Formula & Space group & Case & experiment & Functional & Volume [A^3/atom] \\
\hline
YCo2 & P63/mmc & - & YCo2 (Fd-3m): volume 15.65 Å³/atom (diffraction) & DFT-PBE & 15.5 \\
CuPdTeSe3 & Pc & - & - & DFT-r2SCAN & 22.1 \\
NaAc3SnS7 & P63 & - & - & r2SCANh & 25.8 \\
La3Ni & Pnma & - & - & DFT-r2SCAN & 30.5 \\
Bi2AlS2Br5 & P-1 & - & - & r2SCAN+D4 & 32.5 \\
Bi2O2S (bismuth oxysulphide) & I4/mmm & - & - & vdW-DF-cx & 17.5 \\
YTaN2 & P63/mmc & - & - & DFT-r2SCAN & 12.1 \\
CeOsB2 & Pnma & - & - & DFT-r2SCAN & 12.8 \\
RbHfF5 & P4/mmm & - & RbHfF5 (P21/c): volume 14.90 Å³/atom (diffraction) & DFT-r2SCAN & 19.9 \\
P2O2NH7 & P1 & - & - & r2SCAN+D4 & 11.4 \\
KBiO2 & C2/c & - & volume 18.92 Å³/atom (diffraction) & r2SCAN+rVV10 & 18.4 \\
ScCuGa & Imm2 & - & - & DFT-r2SCAN & 16.4 \\
Cu2SiSe3 & Cc & - & - & DFT-r2SCAN & 20.6 \\
MnNi6GeTe & Amm2 & - & - & r2SCAN+rVV10 & 13.3 \\
HgI2 & P42/mnm & - & HgI2 (P42/nmc): volume 39.46 Å³/atom (diffraction) & r2SCAN+D4 & 41.9 \\
tetradymite (Bi2Te2S) & - & - & volume 32.48 Å³/atom (diffraction) & DFT-PBE & 34.2 \\
TaNbReB & Amm2 & - & - & DFT-PBE & 13.9 \\
Mg2MnH7 & Cmme & - & - & DFT-r2SCAN & 7.2 \\
ZnMo2Re2S8 & Imm2 & - & - & DFT-r2SCAN & 17.5 \\
PaTaO5 & C2/c & - & - & DFT-r2SCAN & 14.2 \\
LaNiAl2 & Cmmm & - & - & DFT-r2SCAN & 20.4 \\
Mg2VReO6 & R3 & - & - & DFT-r2SCAN & 10.3 \\
Gd3Pd2Au7 & P4/mmm & - & - & DFT-r2SCAN & 19.8 \\
BaPt4B4 & I4/m & - & - & DFT-r2SCAN & 14.2 \\
NaCoGeO4 & P-6 & - & - & DFT-r2SCAN & 9.3 \\
NaAgZr2F11 & C2/m & - & NaAgZr2F11 (P-1): volume 14.99 Å³/atom (diffraction) & DFT-r2SCAN & 15.3 \\
CeNiGa2 & Cmmm & - & - & DFT-r2SCAN & 19.0 \\
Ca2BeSi2 & Cmcm & - & - & DFT-r2SCAN & 21.0 \\
TlAgS & P4/nmm & - & - & DFT-r2SCAN & 24.0 \\
CsCuO2 & Cmcm & ISPIN = 1 & CsCuO2 (Cmcm): volume 21.59 Å³/atom (diffraction) & DFT-r2SCAN & 21.9 \\
(HClO)(BrClO) & P21 & - & - & r2SCAN+D4 & 22.6 \\
Cs2CdO2 & I4/mmm & - & - & DFT-PBE & 29.9 \\